Crystal	Space group	System	Theory	Remark	Volume [Å³ per atom]	experimental value
LaLuO3	P3m1	-1.6% biaxial strain in the (11-20) plane	PBEsol	-	14.1	-
TiPd2	I4/mmm	-3% uniaxial strain along [100]	r2SCAN	-	15.3	-
Co2Cu3In5	#156	at 16 GPa	PBEsol	doubtful: the cells may be in different spin or electronic states, so their differences needn't come from the stated change	14.9	-
C2H3P	#36	at 3 GPa	vdW-DF-C09	-	10.0	-
CaNiGe2	Cmcm	-	r2SCAN	-	18.2	-
C20H8N2S4	#4	at 6 GPa	rVV10	-	9.7	C20H8N2S4 (P21) at ambient pressure: volume = 12.16 Å³/atom (298 K, diffraction)
HfCr3Al2C2	P3m1	-	PBEsol	-	12.1	-
Ga2Al2NP3	#156	-	GFN1-xTB (tight binding)	-	19.7	-